compound; space group; case; theory; result; experiment
SnCd₂Rb₂Te₄; C2/m, #12; -; PET-MAD-S 1.6 (machine-learned potential); lowest optical-branch frequency at the BZ center (negative for an imaginary mode) 26.87 cm^-1; -
KSmSe2; R-3m; at 0.5 GPa; CHGNet 0.3.0 (machine-learned potential); lowest optical-branch frequency at the BZ center (negative for an imaginary mode) 69.54 cm^-1; -
CaRuPtSi2; I-4m2; -; HSE; computed E_gap 0.00 eV; -
AlAgSiS₄; I4̄, #82; -; GGA-PBEsol; Debye characteristic temperature from elastic data 296.2 K; -
ZnTe; P4₂/mnm, #136; -; PBEsol0; computed minimum direct energy gap 3.012 eV; ZnTe (sphalerite, F-43m): band gap = 2.25 eV (at Γ)
KTlO; R-3m; -; rev-vdW-DF2; mean atomic volume 23.5 A^3/atom; KTlO (C2/m): volume = 23.41 Å³/atom (diffraction)
AuBa₂P; Fm3̄m, #225; -; r²SCAN; ΔHf -1.06 eV per atom; -
ZnCdMgO₃; P2₁/m, #11; -; PET-OMAD-S (machine-learned potential); "lowest optical-branch frequency at the BZ center (negative for an imaginary mode) 90.04 cm^-1; orientation-averaged phonon thermal conductivity at 300 K 2.635 W/(m K); κl,avg (300 K, no isotope scattering) 2.650 W/(m K)"; -
WGeSi; P6̄2m, #189; -; HSE; mean atomic volume 15.1 A^3/atom; -
NbTi3CN3; P3m1; -; GGA-PBEsol; mean atomic volume 10.0 A^3/atom; -
Ga4AlN5; I-4m2; at 8 GPa; GFN1-xTB (tight binding); mean atomic volume 11.9 A^3/atom; -
In₂Bi₂S₅O; P1, #1; -2.25% biaxial strain in the (010) plane; r²SCAN; "E(ε) − E(0) 7.195 meV/atom; average of the two in-plane principal stresses (tension taken as positive) -2.215 GPa"; -